In the lab, CdAl2S4 (I-4) shows a band gap of 4.2 eV (tetragonal, approximate). At the HSE03 level, defect chalcopyrite CdAl2S4 in I-4 shows a calculated band gap of 3.88 eV.
According to PBE+D4, the (110) GaB$_{2}$As$_{3}$ surface in Cmc2$_{1}$ (film thickness 5.4 Å) has a calculated band gap of 0.73 eV.
As measured, bulk Cs2SnCl6 (vacancy-ordered double perovskite, Fm-3m) has a band gap of 3.9 eV. According to revPBE, the (111) vacancy-ordered double perovskite cesium hexachlorostannate surface (film thickness 18.6 Å) has a calculated band gap of 2.80 eV.
At the PBE+D3(BJ) level, In$_{2}$PAs in I$\bar{4}$2d shows a calculated band gap of 0.00 eV.
In experiments on bulk ZnSb2O6 (P42/mnm), the band gap is 3.31 eV (single crystal, 295 K, UV-vis absorption edge). According to PBEsol, the (001) trirutile zinc antimonate surface (film thickness 9.3 Å) has a calculated band gap of 0.83 eV.
At the PBEsol level, the (010) surface of ScMnNi2P2 in Pmc21 (13.7 Å film) shows a calculated band gap of 0.00 eV.
According to PBEsol, the (110) surface of PtNiGeSi in P4mm (7.1 Å film) has a calculated band gap of 0.00 eV.
Experimentally, bulk NiSi (Pnma) has a band gap of 0 eV (a metal, no gap). At the r²SCAN+rVV10 level, the (001) B20 nickel monosilicide surface in P2$_{1}$3 (film thickness 4.5 Å) shows a calculated band gap of 0.00 eV.
According to HSE06@PBE, B4 magnesium sulfide has a calculated band gap of 4.48 eV.
According to HSE06@PBE, the (010) Ge$_{5}$STe$_{4}$ surface in Cm (film thickness 8.3 Å) has a calculated band gap of 1.25 eV.
At the HSEsol level, Ba2SrHfTi2O9 in Cmmm shows a calculated band gap of 3.56 eV.
When bulk CdO (Fm-3m) is measured, the optical gap is 2.1 eV (mostly optical gaps, may exceed electronic gap). At the r²SCAN+D3(BJ) level, the (001) cadmium oxide surface in Fm$\bar{3}$m (film thickness 14.1 Å) shows a calculated band gap of 0.18 eV.
At the PBEsol level, the (010) surface of Mg2Zn4S3Te3 in Cm (12.4 Å film) shows a calculated band gap of 1.77 eV.
At the GW (G₀W₀@PBE) level, Mg$_{2}$SnSiO$_{6}$ in R3 shows a calculated band gap of 5.47 eV.
At the HSE06@PBE level, BaAg2HfO4 in C2/m shows a calculated band gap of 3.26 eV.
At the LDA level, the (010) Al$_{5}$InP$_{3}$As$_{3}$ surface in Cm (film thickness 17.9 Å) shows a calculated band gap of 0.89 eV.
According to revPBE, the (11$\bar{2}$0) Sn$_{2}$SeTe surface in R$\bar{3}$m (film thickness 6.5 Å) has a calculated band gap of 0.00 eV.
At the PBE level, HfTaNbTiO8 in Cmm2 shows a calculated band gap of 0.00 eV.
According to r²SCAN, the (11$\bar{2}$0) Cd$_{2}$Hg$_{2}$SeTe$_{3}$ surface in R3m (film thickness 11.6 Å) has a calculated band gap of 0.91 eV.
According to r²SCAN+rVV10, Ga$_{4}$Al$_{3}$BN$_{4}$As$_{4}$ in P3m1 has a calculated band gap of 0.00 eV.
At the HSE06 level, Zn$_{4}$TiSiO$_{8}$ in F$\bar{4}$3m shows a calculated band gap of 4.47 eV.
According to PBEsol, the (0001) InAu$_{3}$O$_{2}$ surface in R$\bar{3}$m (film thickness 13.5 Å) has a calculated band gap of 0.00 eV.
According to HSE03, KNaTa2O6 in Pmm2 has a calculated band gap of 3.30 eV.
As measured, Se0.5Te0.5 (alloy, P3121) has an optical gap of 0.75 eV (approximate, nominal composition, optical absorption). According to rev-vdW-DF2, TeSe in P4/mmm has a calculated band gap of 0.00 eV.